Simulation summary

When the (001) surface of K2Ca(SO4)2·H2O (P21/m) (ending in O over O and S, from the bulk band edges) is calculated with HSE06, the electron affinity (EA) is 0.56 eV. We ran r2SCAN on the (102) surface of tetragonal SrHfPt (P4/nmm) (Pt termination above Sr and Hf) and found that its directionally averaged tensile surface stress is 0.4 N/m. We ran r2SCAN with HSE06 band edges on a fluorine-on-oxygen substitution (F(O)) in orthorhombic Y2Mo3O12 (yttrium molybdate) (Pba2) (4c (0.18, 0.37, 0.64)) and found that its no-phonon line energy for hole trapping by the defect in charge state 0 is 4.16 eV, its structural relaxation energy after a defect of charge 0 captures a hole is 1.13 eV, its average vibrational quantum for hole capture by a center of charge 0 is 85 meV, its S (Huang–Rhys, lower bound) for h⁺ capture at q = 0 is 13.3, its classical activation energy for non-radiative capture of a hole by the defect with charge 0 is 2.04 eV and its PL peak position for radiative hole capture by the 0 charge state is 3.03 eV. We ran r2SCAN with HSE06 band edges on a fluorine-on-oxygen substitution (F(O)) in orthorhombic lanthanum gallate (Pnma) (8d (0.23, 0.54, 0.73), at the defect's most favourable chemical potentials) (remark: further charges may be stable) and found that its midgap formation energy is 0.13 eV. When the (110) surface of monoclinic As2SeS2 (P21/c) (As termination above Se, from the bulk band edges) is calculated with r2SCAN+rVV10, the ionization energy is 5.48 eV. We ran HSE06 on a silicon-on-indium substitution paired with an indium monovacancy (Si(In)–V(In)) in zinc-blende indium(III) phosphide (remark: Si_In–v_In can rearrange into a lower defect) and found that its net spin magnetic moment ms at defect charge -1 is 1 μ_B and its net spin magnetic moment ms at defect charge -2 is 0 μ_B. When a neutral copper monovacancy (V(Cu)) in cubic ScCu4Sn (F-43m) (μ_Cu at the Cu-rich limit) is calculated with r2SCAN, the E_f is 0.45 eV. When the (110) surface of cubic ZrNi2 (Fd-3m) (half a layer of Ni termination above ZrNi) is calculated with r2SCAN, the workfunction is 4.18 eV. We ran PBE0 on an yttrium-on-hafnium substitution (Y(Hf)) in zircon-type hafnium orthosilicate and found that its (0/−) level relative to the valence band maximum is 0.68 eV. We ran r2SCAN with HSE06 band edges on an aluminum-on-tin substitution (Al(Sn)) in triclinic Sr4Hf3SnO12 (P-1) (remark: further charges may be stable) and found that its N_unpaired (q = 0) is 1 and its N_unpaired (q = -1) is 0.00. We ran r2SCAN with HSE06 band edges on an aluminum-on-tin substitution (Al(Sn)) in ordered inverse spinel zinc orthostannate (P4122) and found that its N_unpaired (q = +1) is 0.00, its N_unpaired (q = 0) is 1 and its N_unpaired (q = -1) is 0.00. When a neutral Ta vacancy in TaS3 (C2/m) (site 4i at 0.15 0 0.45, Ta-rich) is calculated with r2SCAN+rVV10, the formation energy without structural relaxation is 5.76 eV and the total moment difference (final − initial) is 0.0 μ_B. We ran DD-RSH-CAM on a silicon-on-arsenic substitution (Si(As)) in orthorhombic Sr3As4 (Fdd2) (Wyckoff site 16b, x = 0.09, y = 0.5, z = 0.0) and found that its (+/0) level relative to the valence band maximum is 0.35 eV, its (+/0) level's depth below the conduction band minimum is 0.85 eV, its (0/−) level relative to the valence band maximum is 0.72 eV and its (0/−) level's depth below the conduction band minimum is 0.48 eV. We ran HSE06 on a randomly substituted solid solution of GeSe0.244Te0.756 (R3m) and found that its computed VBM–CBM gap is 0.77 eV. When the (101) surface of monoclinic CaGe(PO4)2 (C2/m) (2 O termination above 2 O and P) is calculated with r2SCAN, the computed surface gap is 3.70 eV. We ran r2SCAN+rVV10 on GaS (R-3m) and found that its cell volume per atom is 21.6 A^3/atom. As measured, GaS (P63/mmc) has a volume of 21.57 Å³/atom (diffraction).